Computed values

AgCdAlTe<sub>3</sub> (Cm) by HSE06 => cell volume per atom 32.4 A^3/atom
Y<sub>2</sub>In<sub>2</sub>Se<sub>5</sub>S (Cm), -4.5% [001] uniaxial strain by LDA => cell volume per atom 26.2 A^3/atom
ordered Ga<sub>0.25</sub>Al<sub>0.75</sub>Sb (P-43m) by WC => cell volume per atom 29.5 A^3/atom
Mg<sub>2</sub>ZnAs<sub>2</sub> (P3m1) by r2SCAN => cell volume per atom 20.0 A^3/atom
SrGa<sub>4</sub>O<sub>7</sub> (C2/c), -0.8% [001] uniaxial strain by r²SCAN+D4 => cell volume per atom 14.0 A^3/atom [experimental value: unstrained SrGa4O7 (C2/c): volume 14.11 Å³/atom (diffraction)]
RbLiHgF<sub>6</sub> (P312) by vdW-DF-C09 => cell volume per atom 17.1 A^3/atom
B2 AlRu (Pm-3m) by revTPSS => cell volume per atom 13.3 A^3/atom [experimental value: volume 13.39 Å³/atom (diffraction)]
BiTeF (P6<sub>3</sub>mc), biaxial ε<sub>∥</sub> = -2%, (0001) plane by HSE06 => cell volume per atom 28.8 A^3/atom
In2AlGaSe4 (P1) by PET-OMat-S (machine-learned potential) => cell volume per atom 29.4 A^3/atom
RhPt<sub>2</sub>Sn<sub>2</sub> (P-3m1) by vdW-DF3-opt1 => cell volume per atom 19.0 A^3/atom
GaScIn<sub>2</sub>N<sub>4</sub> (Cm) by PBEsol => cell volume per atom 11.5 A^3/atom
Y<sub>2</sub>Ta<sub>2</sub>GeSi (P4mm) by PET-OMat-S (machine-learned potential) => cell volume per atom 21.0 A^3/atom
NiIn<sub>2</sub> (I4/mcm) by r²SCAN+rVV10 => cell volume per atom 18.1 A^3/atom
zinc-blende BeSe, biaxial ε<sub>∥</sub> = +1%, (001) plane by PET-OMat-S (machine-learned potential) => cell volume per atom 17.6 A^3/atom
Cs2AgIrCl6 (Fm-3m) by vdW-DF3-opt2 => cell volume per atom 25.9 A^3/atom
NbW (Fd-3m) by PBEsol => cell volume per atom 16.4 A^3/atom